| Formula | Space group | System | Method | Remark | Result | expt. |
|---|---|---|---|---|---|---|
| tetragonal AlFeCo2 | P4/mmm | on the lattice of BeFeCo2 | DFT-PBEsol | - | magnetic moment per atom 1.11 μB per atom | unstrained AlFeCo2 (Fm-3m): saturation moment per atom = 1.32 μB (low temperature compared to Tc, SQUID magnetometry) |
| tetragonal GeNi2O4 | I-42m | - | AM05 | - | calculated band gap Eg 0.00 eV | - |
| orthorhombic FePtPdNi | Pmmm | +3% biaxial strain in the (001) plane | DFT-PBE | - | cell volume per atom 14.0 Å^3/atom | - |
| trigonal InAl2As3 | P3m1 | - | GFN1-xTB (tight binding) | - | cell volume per atom 23.1 Å^3/atom | - |
| AuSn2In2 | C222 | - | r²SCAN+D3(BJ) | - | DOS within ~0.2 eV of EF 0.342 states/eV per atom | - |
| MnFeNi6 | Cmmm | - | MEAM (force field) | without LO-TO splitting | top zone-centre optical mode 307 cm^-1 | - |
| tetragonal Pb2ZrNbO6 | P4/mmm | -1% biaxial strain in the (001) plane | DFT-PBEsol | - | calculated band gap Eg 0.00 eV | - |
| rock-salt LaSe | Fm-3m | - | DFT-r2SCAN | - | cell volume per atom 28.4 Å^3/atom | volume = 27.82 Å³/atom (diffraction) |
| rhombohedral In2CTe | R3m | -2% biaxial strain in the (0001) plane | DFT-PBEsol | - | cell volume per atom 23.5 Å^3/atom | - |
| CoIn3 | P42/mnm | +0.75% biaxial strain in the (001) plane | SCAN | - | calculated band gap Eg 0.00 eV | - |
| orthorhombic NbMoReWS8 | Pmm2 | +1% biaxial strain in the (010) plane | DFT (LDA) | - | DOS within ~0.4 eV of EF 0.346 states/eV per atom; strain energy per atom 2.465 meV/atom; mean in-plane normal stress in the tension-positive convention 2.387 GPa | - |
| hexagonal BaLu2Hf | P-6m2 | - | DFT-PBEsol | - | DOS within ~0.2 eV of EF 1.040 states/eV per atom; Fermi velocity averaged over the Fermi surface 2.951 10⁵ m/s | - |
| hexagonal PtMoSe2Te2 | P-6m2 | - | DFT-PBE | - | calculated band gap Eg 0.00 eV | - |
| NaCl-type silver iodide | - | - | PW91+SOC | - | calculated band gap Eg 0.22 eV | AgI (phase not stated): band gap = 2.9 eV (298 K, direct) |
| monoclinic ZrO2 | P21/c | - | vdW-DF-C09 | - | cell volume per atom 11.6 Å^3/atom | volume = 11.88 Å³/atom (diffraction) |
| Ga2AlAsSb2 | Imm2 | - | DFT (LDA) | doubtful: the gap is so narrow that the bands may be crossed or inverted | calculated band gap Eg 0.08 eV | - |
| trigonal PtCu2 | P-3m1 | - | WC | - | DOS within ~0.2 eV of EF 0.363 states/eV per atom; Fermi velocity averaged over the Fermi surface 8.127 10⁵ m/s | - |
| tetragonal MnFeNi2 | I-4m2 | - | DFT-PBEsol | - | cell volume per atom 11.2 Å^3/atom | - |
| layered hexagonal aluminum nitride | P63/mmc | started as P63/mmc | DFT-PBEsol | - | formation energy -1.43 eV/atom | AlN (wurtzite, P63mc): formation enthalpy = -318.4 kJ/mol (300 K) |
| rhombohedral KLuS2 (potassium lutetium sulfide) | R-3m | - | WC | - | conduction-band effective mass 0.50 m_0 | - |
| Nb (niobium) | - | - | DFT-r2SCAN | - | DOS within ~0.2 eV of EF 1.472 states/eV per atom; Fermi velocity averaged over the Fermi surface 5.754 10⁵ m/s | - |
| hexagonal LuFe6Ge3Si3 | P-6m2 | - | SevenNet-l3i5 (machine-learned potential) | - | lowest Γ-point phonon frequency excluding acoustic modes (imaginary reported as negative) 84.12 cm^-1 | - |
| trigonal Ga5AlN6 | P31m | +1% uniaxial strain along [11-20] | DFT-PBE | - | cell volume per atom 11.6 Å^3/atom | - |
| hexagonal GaAs (gallium arsenide) | P63/mmc | - | PET-MAD-S 1.6 (machine-learned potential) | - | Debye temperature derived from elastic moduli 189.2 K | GaAs (zincblende, F-43m): Debye temperature = 344 K (300 K) |
| orthorhombic ordered Hf0.75Zr0.25N | Cmmm | - | PW91 | - | DOS within ~0.2 eV of EF 0.328 states/eV per atom | - |
| orthorhombic TlCd | Pmma | on the lattice of MgCd | WC | - | DOS within ~0.4 eV of EF 0.348 states/eV per atom | - |
| tetragonal Ti2HF | P-4m2 | - | DFT-r2SCAN | doubtful: it includes the strain energy of another functional's geometry | formation energy -1.22 eV/atom | - |
| trigonal GaAl2As3 | P3m1 | -2.4% biaxial strain in the (0001) plane | GFN1-xTB (tight binding) | - | strain energy per atom 11.01 meV/atom; mean in-plane normal stress in the tension-positive convention -3.398 GPa | - |
| trigonal TiWCN | P3m1 | -1% uniaxial strain along [0001] | DFT-PBE | - | magnetic moment per atom 0.20 μB per atom | - |
| cubic NaMoS3 | Pm-3m | at 3 GPa | MACE-MPA-0 (machine-learned potential) | - | cell volume per atom 20.4 Å^3/atom | - |
| tetragonal GeWO5 | I4mm | - | DFT-PBE | - | lowest Γ-point phonon frequency excluding acoustic modes (imaginary reported as negative) -178.3 cm^-1 | - |
| PdFePt2Ni4 | Pmmm | - | DFT-PBEsol | - | magnetic moment per atom 0.80 μB per atom | - |